Simulation summary

crystal	symmetry	system	method	remark	result	observed
α-tin(II) sulfide	-	two-dimensional (2D) nanosheet, layer count 3	LDA	-	theoretical minimum direct energy gap 1.321 eV	bulk SnS (orthorhombic, Pnma): smallest direct gap 1.3 eV
In2GaAlP4	P3m1	Sn-for-Al substitution (Sn_Al), 1 out of 4	SevenNet-0+D3(BJ) (machine-learned potential)	-	energy of substitution 0.95 eV	-
Sc3Al2N5	I4/mmm	(110) surface, 6.5 Å film	optB88-vdW	-	theoretical VBM–CBM gap 1.07 eV	-
aluminium tantalate (AlTaO4)	C2/m	(100) surface plane, 17.4 Å thick film	LDA	-	ionisation energy 7.80 eV	-
Sn4C3Ge	R3m	neutral C interstitial, 32-atom cell, from the pure elements	PBE	-	formation energy 1.21 eV	-
YSc4N5	Immm	-	PET-OMAD-S (machine-learned potential)	-	formation energy per atom -2.02 eV atom⁻¹	-
Ta7W	Im-3m	-	PBE	-	cell parameter a 6.599 angstrom	-
magnesium silicon nitride (MgSiN2)	R-3m	(10-10) surface plane, 5.7 Å thick film	PBEsol	-	surface energy γ 3.72 J/m²	-
Al2NP	R-3m	(11-20) surface, 4.7 Å film	r2SCAN	doubtful: it includes the strain energy of another functional's geometry	surface energy γ 1.09 J/m²	-
rutile germania	-	neutral Li at an interstitial site (Li_i), supercell size: 24 atoms, chemical potential limit: O-rich	PBEsol	-	formation energy 0.44 eV	-
Co3Cu2	C2/m	(001) surface, 3.9 Å film	PBEsol	-	surface energy γ 2.36 J/m²	-
indium monoselenide (InSe)	R3m	two-dimensional (2D) nanosheet, layer count 3	PBEsol+D3(BJ)	-	theoretical minimum direct energy gap 0.806 eV	bulk InSe (rhombohedral, R3m): smallest direct gap 1.35 eV
Sb2Se3	Pnma	sheet, 2 layers	PBEsol+D3(BJ)	-	ionisation energy 5.02 eV	Sb2Se3 (orthorhombic, Pbnm setting, Pnma): ionisation energy 5.13 eV ((100) face, XPS valence band edge and secondary electron cut-off)
WMoO6	Pm	neutral O vacancy (V_O) (site 6 of 6), 32-atom supercell	LDA	doubtful	total spin moment ms of the cell 0.222 μ_B; largest local spin magnetic moment μ_spin 0.041 μ_B	-
sodium iodide (NaI)	Fm-3m	(110) surface plane, 11.3 Å thick film	PBE	-	ionisation energy 5.52 eV	NaI (Fm-3m): ionisation energy 7.3 eV (photoemission threshold)
MgZn5O6	P31m	-	MACE-MPA-0 (machine-learned potential)	-	modulus of rigidity (Hill average) 40.59 GPa; polycrystalline Young's modulus (Hill) 110.2 GPa; second-order elastic constant C11 189.1 GPa; second-order elastic constant C12 109.3 GPa; second-order elastic constant C13 92.89 GPa; second-order elastic constant C33 194.9 GPa	-